Calculated properties

Task: estimate the PBE+D3(BJ) result for rock salt zinc(II) oxide (+0.8% biaxial strain parallel to (001)).
Answer: harmonic average of the effective mass of holes over crystal directions 0.762 m_e, strain energy 0.819 meV atom⁻¹ and average in-plane stress (σxx + σyy)/2 (tensile > 0) 1.611 GPa
Experimentally, unstrained ZnO (wurtzite, P63mc) has a hole mass of 0.59 m_e (single value).

Q: What does PBE give for cubic perovskite lanthanum orthoferrite?
A: The electronic DOS in a window of about ±0.2 eV centered on the Fermi energy is 0.487 states/eV per atom, the spin polarisation near the Fermi level is -56.18 % and the max. atomic spin moment ms is 2.700 Bohr magnetons.
Experiment gives LaFeO3 (Pnma) an ordered moment of 4.4 μB (for Fe, 110 K, neutron powder diffraction).

Q: What does PBEsol give for CoMnCSe (Pmn21)?
A: The net spin moment is 0.48 Bohr magnetons per atom.

Q: What does GFN1-xTB (tight binding) give for ordered AlP₀.₂As₀.₈ (#160)?
A: The isotropic shear modulus μ (Hill approximation) is 29.46 GPa, the polycrystalline Young's modulus (Hill) is 77.17 GPa, the stiffness matrix element C11 is 114.7 GPa, the stiffness matrix element C12 is 48.29 GPa, the stiffness matrix element C13 is 40.16 GPa and the stiffness matrix element C33 is 122.3 GPa.

Q: What does PBE give for HfZr₂CN₂ (#156)?
A: The mean atomic volume is 12.4 Å3/atom.

Task: estimate the MACE-MPA-0 (machine-learned potential) result for ScNbO₄ (scandium niobate) (#31).
Answer: heat of formation -3.05 eV atom⁻¹

Q: What does MACE-MPA-0 (machine-learned potential) give for PbSn₃O₈ (#65)?
A: The mean atomic volume is 13.1 Å3/atom.

Q: What does SevenNet-l3i5 (machine-learned potential) give for ordered Zr₀.₅Ti₀.₅Si₀.₅Ge₀.₅ (#6) (-0.8% strain applied along the [010] axis)?
A: The strain energy is 0.387 meV atom⁻¹ and the stress along the uniaxial loading direction (positive for tension) is -0.906 GPa.